Simulation summary

HSE06 run on YP5 (P2_1/m, No. 11), -0.8% [010] uniaxial strain finished: volume = 20.1 A^3/atom
GGA-PBEsol run on YAlO3 (R-3, No. 148) finished: elastic tensor component C13 = 104.5 GPa, elastic tensor component C33 = 276.2 GPa, elastic tensor component C44 = 77.61 GPa, VRH Poisson's ratio = 0.327, polycrystalline longitudinal elastic wave velocity vl = 7.471 km s⁻¹, transverse wave speed cT in a polycrystalline solid = 3.786 km s⁻¹; vs lab value: YAlO3 (Pnma): longitudinal speed of sound 8.13 km/s (at room temperature, from the elastic moduli and density); YAlO3 (perovskite structure, Pnma): transverse speed of sound 4.57 km/s (polycrystal)
r²SCAN run on MgRh2CuB (P4/mmm, No. 123) finished: 300 K lattice-scattering resistivity in the basal plane = 27.46 uOhm cm, e-ph resistivity at room temperature (I ∥ c) = 20.28 uOhm cm, EPC constant λ = 0.146, electron MFP at room temperature = 28.41 nm
GGA-PBEsol run on Mg4SnS4Te (R3m) (remark: without LO-TO splitting) finished: highest-frequency Γ mode without LO–TO splitting = 347 1/cm
HSE06+D3 run on Sc4Se3SCl4 (Fmm2) finished: calculated band gap Eg = 2.50 eV
HSE06 run on CsNaOsO4 (I-4), on the lattice of RbNaOsO4 finished: average nearest-neighbour interatomic distance = 2.024 Å, average nearest-neighbor distance at the 8-coordinate Cs site = 3.107 Å
GGA-PBEsol run on Zn4SSe3 (I-42m, No. 121), -1% [001] uniaxial strain finished: volume = 21.5 A^3/atom
GGA-PBEsol run on RbICl2 (P6_3/mmc, No. 194) finished: volume = 45.8 A^3/atom
r²SCAN run on ZrTi4C5 (I4/m, No. 87), using the TaTi4C5 cell parameters finished: resistivity ρ at 300 K = 13.8 uOhm cm
PET-MAD-S 1.6+D3(BJ) (machine-learned potential) run on Li2CaMgCl6 (R3, No. 146) finished: Hill shear modulus = 18.06 GPa, E_VRH = 46.27 GPa, elastic tensor component C11 = 58.21 GPa, elastic tensor component C12 = 23.02 GPa, elastic tensor component C13 = 23.42 GPa, elastic tensor component C33 = 61.08 GPa
optB86b-vdW run on Al4PAsSb2 (R3m, No. 160), applied [1-100]–[11-20] shear of +1.2% finished: calculated min. direct gap = 0.408 eV
LDA run on Ti2GaN (R-3m, No. 166) finished: ΔEf = -1.48 eV/atom
SevenNet-0 (machine-learned potential) run on Sr3Sc2O6 (I4/mmm, No. 139) finished: lowest q = 0 optical phonon frequency ν_opt (minus sign if imaginary) = 52.32 1/cm
HSE06 run on MgHgZn2Te4 (P3m1, No. 156) finished: calculated band gap Eg = 1.35 eV
r²SCAN run on ScPd2Zn (P4/mmm) (remark: without LO-TO splitting) finished: highest-frequency Γ mode without LO–TO splitting = 230 1/cm
r²SCAN+D3(BJ)-ATM run on Mg3ZnTe4 (P-43m, No. 215), +4.5% biaxial strain parallel to (111) (remark: without LO-TO splitting) finished: highest-frequency Γ mode without LO–TO splitting = 265 1/cm